crystal; space group; system; functional; remark; result; observed
Rb2MgCdF6; Fm-3m; under biaxial strain of +0.75% in the (001) plane; GGA-PBEsol; -; "elastic strain energy 0.700 meV/atom; half-trace of the in-plane stress tensor (compression negative) 0.975 GPa"; -
TaNO; C2/m; under biaxial strain of +1.2% in the (100) plane; r2SCAN+SOC; -; "elastic strain energy 4.434 meV/atom; half-trace of the in-plane stress tensor (compression negative) 4.403 GPa"; -
ZnV2O6; C2; -; GGA-PBEsol; -; "orientationally averaged electronic relative permittivity εr,∞ 4.610; long-wavelength index of refraction (isotropic average) 2.147"; -
In7Sn2; P-31m; under biaxial strain of +1.6% in the (11-20) plane, other dimensions fixed; r²SCAN; -; lowest optical-branch frequency at the BZ center (negative for an imaginary mode) 25.64 cm^-1; -
MoTaSe4; P-6m2; -; r2SCAN+D3(BJ); without LO-TO splitting; highest phonon wavenumber at q = 0 (without LO–TO splitting) 344 cm^-1; -
post-perovskite MgGeO3; Cmcm; -; r2SCAN+rVV10; -; calculated minimum direct band gap 3.600 eV; MgGeO3 (Pbca): optical gap 5.68 eV (polycrystal, 295 K, diffuse reflectance)
Pd8Au2AlIn; P-1; -; r²SCAN; -; "crystallographic density Dx 12.33 g cm⁻³; mean nearest-neighbour distance 2.734 Å; lattice constant a 4.835 Å; length of lattice vector b 6.361 Å; unit-cell edge length c 6.913 Å; mean interatomic distance between indium and its 12 nearest neighbouring atoms 2.815 Å"; -
Sc4PSe3; Pm-3m; under biaxial strain of +2% in the (111) plane; HSE06; -; "elastic strain energy 7.199 meV/atom; half-trace of the in-plane stress tensor (compression negative) 2.891 GPa"; -
Al3BP2As2; Pmm2; -; LDA; without LO-TO splitting; highest phonon wavenumber at q = 0 (without LO–TO splitting) 607 cm^-1; -
AuAlS2; I4/mcm; -; SG4; without LO-TO splitting; highest phonon wavenumber at q = 0 (without LO–TO splitting) 486 cm^-1; -
SrGeSO6; P312; -; GGA-PBEsol; -; "lowest optical-branch frequency at the BZ center (negative for an imaginary mode) 130.6 cm^-1; orientationally averaged electronic relative permittivity εr,∞ 3.424; long-wavelength index of refraction (isotropic average) 1.850; optical anisotropy Δn (ne − no) -0.139"; -
LaHgHfP3; P21/m; -; r²SCAN; -; electronic density of states near the Fermi level (within about 0.4 eV) 0.181 states/eV per atom; -
Al4Si4AsP3; Cm; -; HSE06; doubtful: it includes the strain energy of another functional's geometry; energy of mixing ΔE_mix (reference states: AlSiP and AlSiAs, both in space group P3m1) 0.462 meV/atom; -
ScPt2Cu; I4/mmm; -; r²SCAN; -; mean atomic volume 15.2 Å³ per atom; -
Cd3Zn5S6Se2; P3m1; -; HLE17; -; orientationally averaged effective hole mass (harmonic average) 0.596 m_0; -
PbGe2Te3; Cm; -; PET-OMat-S (machine-learned potential); -; mean atomic volume 31.4 Å³ per atom; -